H12CuSnN2O6 (space group P-1, triclinic), under biaxial strain of +3% in the (100) plane by hybrid DFT (HSE06) → calculated band gap Eg 4.05 eV
Pt2MnGa (space group Fm-3m, cubic) by DFT (r2SCAN) → calculated band gap Eg 0.00 eV
GaSe, 2D slab by HSE06@PBE → calculated band gap Eg 2.78 eV
Li2TaNbO6 (space group R3, rhombohedral) by DFT (r2SCAN) → calculated band gap Eg 3.93 eV
LiTaTeO6 (space group Imma) by HSE06@PBE → calculated band gap Eg 4.16 eV
W3Mn3B4 (space group Amm2, orthorhombic), +1% strain applied along the [001] axis by optB86b-vdW → calculated band gap Eg 0.00 eV
CoGe (space group P-3m1) by rVV10 → calculated band gap Eg 0.00 eV; vs experimental value: CoGe (P213): band gap = 0 eV (metallic, no gap)
Ba2ZrTiO6 (space group Fm-3m) by PBE0+D3(BJ) → calculated band gap Eg 4.67 eV; vs experimental value: Ba2ZrTiO6 (alloy, Pm-3m): band gap = 3.3 eV (diffuse reflectance)
SnGeSe2 (space group Pmc21, orthorhombic) by HSE06@PBE → calculated band gap Eg 0.99 eV
ZrGeSi2O8 (space group C2/m, monoclinic) by DFT-PBE → calculated band gap Eg 3.03 eV
CsSnI2Br perovskite (space group P4/mmm, tetragonal) by DFT-PBE → calculated band gap Eg 0.15 eV; vs experimental value: CsSnI2Br (phase not stated): optical gap = 1.37 eV (Tauc plot)
AlTaO4 (space group Cmc21, orthorhombic), in the ScTaO4 lattice by DFT-PBEsol → calculated band gap Eg 3.43 eV
NaLiY2S4 (space group P-1, triclinic), C2/m atomic arrangement by mBJ → calculated band gap Eg 3.05 eV
ZrSiC2 (space group Cm) by DFT-PBE → calculated band gap Eg 0.46 eV
Sc2H3P3O9 (space group P63/m, hexagonal), under biaxial strain of -0.75% in the (0001) plane by hybrid DFT (HSE06) → calculated band gap Eg 6.69 eV
MgCdZn2Te4 (space group Pm, monoclinic), under biaxial strain of -2.25% in the (001) plane by hybrid DFT (HSE06) → calculated band gap Eg 1.98 eV
GaScBN3 (space group Amm2), on the lattice of GaAlBN3 by hybrid DFT (HSE06) → calculated band gap Eg 2.17 eV
MgZn3O4 (space group P3m1) by DFT-PBEsol → calculated band gap Eg 1.00 eV; vs experimental value: Mg0.25Zn0.75O (alloy, wurtzite, P63mc): band gap = 3.8 eV (film, 300 K, optical absorption)
Ge2SeS (space group Pmc21, orthorhombic), biaxially strained by +2.4% in the (001) plane, cell otherwise fixed by HSE06@PBE → calculated band gap Eg 1.81 eV; vs experimental value: unstrained Ge2SeS (alloy, Pnma): band gap = 1.28 eV (optical absorption)
ScInAl2N4 (space group Pm, monoclinic), uniaxial strain ∥ [010]: +3.6%, transverse dimensions constant by revPBE → calculated band gap Eg 2.04 eV
Cd2AlNbS6 (space group R3, rhombohedral) by HSE06@PBE → calculated band gap Eg 2.13 eV
Fe3In2 (space group R-3m, rhombohedral) by DFT (r2SCAN) → calculated band gap Eg 0.00 eV
Mg3P2 (space group P-3m1, trigonal), under biaxial strain of -0.5% in the (0001) plane by DFT-PBEsol → calculated band gap Eg 1.13 eV; vs experimental value: unstrained Mg3P2 (Ia-3): band gap = 1.6 eV (approximate value)
CaCdCo4O8 (space group F-43m, cubic), biaxially strained by +2% in the (001) plane, cell otherwise fixed by PW91 → calculated band gap Eg 0.65 eV